Calculated properties

Task: estimate the WC result for a freestanding sheet of GaCl3 (remark: doubtful: it includes the strain energy of another functional's geometry).
Answer: formation energy -1.14 eV per atom

Task: estimate the PBEsol result for SnSi2Ge3 (space group Cm) (atomic ordering with Cm symmetry).
Answer: formation energy 0.06 eV per atom

Task: estimate the MACE-MPA-0 (machine-learned potential) result for Zn2Ca (space group P6/mmm) ((0001) in-plane biaxial strain of +2%, no out-of-plane cell relaxation).
Answer: energy relative to the unstrained cell 5.821 meV/atom and mean in-plane stress, positive in tension 2.043 GPa

Task: estimate the HSE06 result for CuNa2ClBr2 (space group P3m1) (lattice fixed to that of Ag2CuClBr2).
Answer: calculated band gap 3.35 eV

Task: estimate the PET-OMat-S (machine-learned potential) result for Al12MoNbTi2 (space group P4/mmm).
Answer: lowest optical phonon at the zone centre (negative if imaginary) 81.16 cm⁻¹

Task: estimate the LDA result for FeNa3O4 (space group Pmn21) (+0.8% isotropic strain within the (001) plane).
Answer: lattice constant a 8.885 Å, lattice constant b 4.681 Å, lattice constant c 4.607 Å, density 3.273 g/cm³, mean distance to the nearest neighbour 1.920 Å and shortest distance from O to its first shell of neighbours 1.686 Å

Q: What does PET-OMAD-S (machine-learned potential) give for In2AsN (space group Cm)?
A: The formation energy is -0.01 eV per atom.

Task: estimate the MACE-MPA-0 (machine-learned potential) result for TiZrCaSrO6 (space group Pmm2).
Answer: formation energy -3.29 eV per atom

Task: estimate the RPBE result for GaAlIn2S6 (space group R3).
Answer: calculated smallest direct gap 0.909 eV

Task: estimate the PBEsol result for CuCo3 (space group P-3m1) (+1.5% isotropic strain within the (11-20) plane).
Answer: strain normal to the (11-20) plane -1.049 %

Task: estimate the PBE result for Ga3InP3As (space group Cm).
Answer: volume 22.9 Å³ per atom

Task: estimate the PBEsol result for NiRu2 (space group P-62m).
Answer: density 11.60 g/cm³, mean distance to the nearest neighbour 2.565 Å, lattice constant a 4.563 Å, lattice constant c 4.141 Å and mean distance from the Ni site to its 12 nearest neighbours 2.597 Å

Task: estimate the PBE result for Ti2HfSn3O9 (space group P4mm).
Answer: density 6.089 g/cm³, mean distance to the nearest neighbour 2.005 Å, lattice constant a 3.887 Å and mean distance from the Sn site to its 4 nearest neighbours 2.397 Å

Task: estimate the optB86b-vdW result for AlNbO4 (space group P-4m2) (at 20 GPa) (remark: doubtful).
Answer: hole mass (harmonic mean over directions) 1.182 m_e

Task: estimate the GFN1-xTB (tight binding) result for Ti3HfO8 (space group C2/m) (-1.5% axial strain in the [010] direction) (remark: doubtful).
Answer: mean electron effective mass 1.37 electron masses

Task: estimate the rev-vdW-DF2 result for Mo3WSe6Te2 (space group P3m1) (-1% axial strain in the [1-100] direction).
Answer: volume 21.5 Å³ per atom

Q: What does PBE+U give for Mn2BO3F (space group Pnma)?
A: The volume is 11.4 Å³ per atom.

Q: What does PBE+D3(BJ) give for CaNa2H2Cl2 (space group P4/mmm)?
A: The formation energy is -1.17 eV per atom.

Task: estimate the revPBE result for Cu (space group Fm-3m).
Answer: bulk modulus 131 GPa
In experiments on Cu (Fm-3m), the bulk modulus is 140 GPa (293 K, soft).

Q: What does PBE give for Li3SeS2 (space group P4/mmm)?
A: The formation energy is -0.71 eV per atom.

Q: What does PET-OMAD-S (machine-learned potential) give for Ga5P2As2Sb (space group R3m)?
A: The elastic constant C44 is 32.18 GPa.

Task: estimate the WC result for SnP3 (space group R-3m) (at 2 GPa).
Answer: density of states within about 0.2 eV of the Fermi level 0.237 states/eV per atom

Task: estimate the LDA result for PtPd3 (space group P-6m2) (at 2 GPa).
Answer: volume 14.2 Å³ per atom

Task: estimate the PBE result for wurtzite InSb.
Answer: density 5.378 g/cm³, mean distance to the nearest neighbour 2.871 Å, lattice constant a 4.681 Å, lattice constant c 7.699 Å and mean distance from the In site to its 4 nearest neighbours 2.873 Å
As measured, InSb (F-43m) has a density of 5.79 g/cm³ (single crystal, 298 K). As measured, InSb (P63mc) has a = 4.571, c = 7.522 Å (nanostructure, X-ray diffraction).